## BiOS$_2$Sb (space group P4/nmm), +3% biaxial (001) strain at constant perpendicular cell length
rVV10 results
remark: without LO-TO splitting
highest zone-center phonon frequency: 433 cm⁻¹

## ordered Mg$_{0.5}$Hg$_{0.5}$GeTe$_2$ (space group P2/m)
vdW-DF3-opt1 results
remark: doubtful: it includes the strain energy of another functional's geometry
formation energy: -0.25 eV per atom

## AlHfSe (space group P4/nmm)
r2SCAN meta-GGA results
volume: 19.3 Å³ per atom

## AgBaSrZn (space group R3m)
r2SCAN meta-GGA results
calculated band gap: 0.00 eV

## MgO2 (space group Pnnm)
BEEF-vdW results
calculated band gap: 3.59 eV
lab value: MgO2 (Pa-3): optical gap 4.41 eV (nanostructure, UV-Vis absorption)

## ordered Mg$_{0.2}$Hg$_{0.8}$S$_{0.2}$Te$_{0.8}$ (space group Imm2)
PBEsol+D3(BJ) results
formation energy: -0.24 eV per atom

## Ba$_2$Cl$_2$Te (space group P-3m1)
DFT-LDA results
elastic constant C33: 55.42 GPa
elastic constant C44: 21.67 GPa
Poisson's ratio (Hill average): 0.336
longitudinal speed of sound in a polycrystal: 3.690 km/s
transverse speed of sound in a polycrystal: 1.833 km/s
elastic Debye temperature: 189.5 K

## SSe$_2$SnTeZn$_3$ (space group Cm)
r2SCAN meta-GGA results
volume: 25.4 Å³ per atom